Calculated properties

Mg3CdO4 (space group Pmmm), +0.75% uniaxial strain along [100]
functional: DD-RSH-CAM
theoretical electronic band gap: 5.0 eV

Cu1 Pt1 Ti4 (space group P4/mmm, No. 123)
functional: PET-OMat-S (machine-learned potential)
cell volume per atom: 16 Å3/atom

η-AuSn4 (space group Ccce), -0.8% biaxial strain in the (001) plane
functional: MACE-MPA-0 (machine-learned potential)
E(ε) − E(0): 0.723 meV atom⁻¹
mean biaxial stress (tension positive): -0.564 GPa

CdZn3S4 (space group Amm2), -1.6% biaxial strain in the (001) plane
functional: Stillinger-Weber (force field)
cell volume per atom: 21 Å3/atom

Cd3 Se1 Te3 Zn1 (space group Pmm2, No. 25)
functional: GGA-PBEsol
electron band mass: 0.06 m0

ordered YSb0.5As0.5 (space group P4/mmm, No. 123)
functional: LAK
ΔE_mix vs. Fm-3m YSb and Fm-3m YAs: 65.27 meV atom⁻¹

rutile SnO2 (space group P42/mnm), +4.5% shear strain between [100] and [001]
functional: r²SCAN
theoretical minimum vertical band gap: 1.713 eV
measured: SnO2 (P42/mnm): band gap = 3.5 eV (n-type electrode)

lanthanum tantalate (space group C2/m, No. 12)
functional: PET-OMat-S+D3(BJ) (machine-learned potential)
cell volume per atom: 17 Å3/atom
measured: LaTaO4 (Cmc21): volume = 13.61 Å³/atom (diffraction)

Ge1 Ni1 Sc1 (space group P-62m, No. 189)
functional: WC
remark: doubtful: it includes the strain energy of another functional's geometry
formation energy: -0.8 eV per atom

NiSnTe2 (space group R-3m)
functional: GGA-PBEsol
C13: 61.79 GPa
C33: 91.67 GPa
C44: 44.67 GPa
direction-averaged Drude plasma frequency: 6.962 eV
basal-plane Drude plasma energy ħω_p: 6.701 eV
free-carrier plasma energy in the c direction: 7.457 eV

La4 S2 Se1 Si1 (space group P2/m, No. 10), keeping the Y4SiSeS2 lattice
functional: r²SCAN
DOS near EF (about ±0.2 eV): 0.349 states/eV per atom

In3BP4 (space group Pmm2)
functional: BEEF-vdW
theoretical electronic band gap: 0.5 eV

Hf1 Nb2 Si2 Zr1 (space group I4mm, No. 107)
functional: LDA (VWN)
theoretical electronic band gap: 0.0 eV

Cd3 Hg3 Se2 Te4 (space group Cm, No. 8), -1.2% [010] uniaxial strain
functional: PET-MAD-S 1.6 (machine-learned potential)
softest optical mode frequency at q = 0 (negative if unstable): 18.89 cm⁻¹

Ag2 Cd1 Ge1 S4 (space group I-4, No. 82)
functional: HSE
remark: doubtful: it includes the strain energy of another functional's geometry
formation energy: -0.5 eV per atom

Ga1 In2 Sb3 (space group P3m1, No. 156)
functional: r²SCAN
remark: without LO-TO splitting
highest phonon wavenumber at q = 0 (without LO–TO splitting): 205 cm⁻¹